Calculated properties

In3GaP4 [Amm2, #38], +1.5% biaxial strain in the (001) plane | GLLB-SC | conduction-band effective mass 0.10 m_0
Mo2S3Se [P3m1] | PBE | conduction-band effective mass 0.68 m_0
ZrSi4GeN8 [I-4, #82], -0.8% biaxial strain in the (001) plane | r2SCAN | conduction-band effective mass 0.49 m_0
Zn2SeTe [P3m1] | LDA (VWN) | conduction-band effective mass 0.07 m_0
SnSi2O6 [C222, #21], on the lattice of GeSi2O6 | PBEsol | conduction-band effective mass 0.69 m_0
Ga2B3N3P2 [Cm] | GLLB-SC | conduction-band effective mass 0.44 m_0
Ca2In2O5 [Ima2], -1% biaxial strain in the (001) plane | PBE | conduction-band effective mass 0.33 m_0
AgGaSiO4 [I212121], at 3 GPa | GLLB-SC | conduction-band effective mass 0.40 m_0
BiSb3Se6, 2D slab | PBEsol | conduction-band effective mass 0.11 m_0
cubic SrTiO3, at 3 GPa | TASK | conduction-band effective mass 0.63 m_0; vs experimental value: SrTiO3 (Pm-3m): electron mass = 1.5 mₑ (a cyclotron mass, at a low temperature, by quantum oscillations, on electron-doped single crystals)
Zn4HfGeSi2N8 [P1, #1] | GLLB-SC | conduction-band effective mass 0.31 m_0
Mg3Zn2Cd3Se8 [Pm], on the lattice of Mg3Zn2Cd3S8 | PBEsol | conduction-band effective mass 0.10 m_0
InGa2BN4 [Pm, #6] | PBE | conduction-band effective mass 0.18 m_0
HfSn3O8 [P2, #3] | optB88-vdW | conduction-band effective mass 0.27 m_0
Sn2GeMgO4, 2D slab | PBEsol (remark: doubtful) | conduction-band effective mass 0.65 m_0
InI, 2D slab | r2SCAN | conduction-band effective mass 0.22 m_0
MgAl2SnO6 [R32, #155] | optB86b-vdW | conduction-band effective mass 0.33 m_0
Hf2ZrTiO8 [Cm, #8], -1% biaxial strain in the (010) plane | PBEsol | conduction-band effective mass 0.95 m_0
In2GaAlO6 [P-6m2, #187] | LDA | conduction-band effective mass 0.23 m_0
alpha-B6O, +1.6% uniaxial strain along [1-100] | r2SCAN+rVV10 | conduction-band effective mass 0.33 m_0
NaFeSn2O6 [C2/c, #15], +1.6% biaxial strain in the (001) plane | PBEsol (remark: not the ground state; doubtful) | conduction-band effective mass 1.89 m_0
MnBr2 [C2/m] | MS2 (remark: doubtful) | conduction-band effective mass 1.81 m_0
Ba3HfTi2O9 [Cmmm, #65] | PBEsol | conduction-band effective mass 0.63 m_0
Al3PAs2 [P3m1, #156] | PBE | conduction-band effective mass 0.33 m_0